Computed values

HSE06, corrected for spin-orbit coupling run on chalcopyrite LiInTe2 (space group I-42d) finished: theoretical Eg^dir = 2.00 eV [lab value: band gap 1.46 eV (chalcopyrite)]
r²SCAN+D4 run on rutile MnF2 (space group P42/mnm) finished: theoretical Eg^dir = 3.04 eV [lab value: band gap 9.0 eV (rutile)]
r²SCANh run on chalcopyrite CdSnP2 finished: theoretical Eg^dir = 1.28 eV [lab value: band gap 1.17 eV (chalcopyrite)]
PBE+D3 run on orthorhombic PbFeO(BO3) (space group Pnma) (remark: D3 may have made this false) finished: theoretical Eg^dir = 0.40 eV
DD-RSH-CAM with spin-orbit coupling run on orthorhombic I (space group Cmce), on the r2SCAN+rVV10 structure finished: theoretical Eg^dir = 1.89 eV [lab value: band gap 1.3 eV]
DFT (r2SCAN) run on monoclinic Ca4PrO(BO3)3 (space group Cm) (remark: 4f levels left out) finished: theoretical Eg^dir = 4.99 eV
rVV10 run on MnWO4 (space group P2/c) finished: theoretical Eg^dir = 1.26 eV
r²SCANh run on monoclinic NiP2 (space group C2/c), on the r2SCAN structure finished: theoretical Eg^dir = 1.18 eV [lab value: band gap 0.5 eV (monoclinic, polycrystal, thermal gap extrapolated to 0 K, resistivity vs temperature)]
B3LYP run on monoclinic Ba6BiB3S12 (space group P21/c), on the r2SCAN+rVV10 structure (remark: it relaxed far from the starting structure) finished: theoretical Eg^dir = 3.91 eV
r²SCANh run on huntite-type GdFe3(BO3)4 finished: theoretical Eg^dir = 3.27 eV
LAK run on cubic NaBrO3 (space group P213) finished: theoretical Eg^dir = 5.27 eV
r²SCAN0 run on orthorhombic RbSb (space group P212121) finished: theoretical Eg^dir = 1.89 eV [lab value: band gap 0.88 eV]
DFT-PBE run on orthorhombic CsNbB2O6 (space group Pmn21) finished: theoretical Eg^dir = 3.65 eV
r²SCAN+D4 run on orthorhombic Bi6Cu3S10I (space group Pnma) finished: theoretical Eg^dir = 0.80 eV
r²SCAN0 run on iseite (Mn2Mo3O8), on the r2SCAN+U structure finished: theoretical Eg^dir = 3.66 eV
CAM-B3LYP run on LiFePO4 (space group Pnma), on the r2SCAN+U structure finished: theoretical Eg^dir = 7.69 eV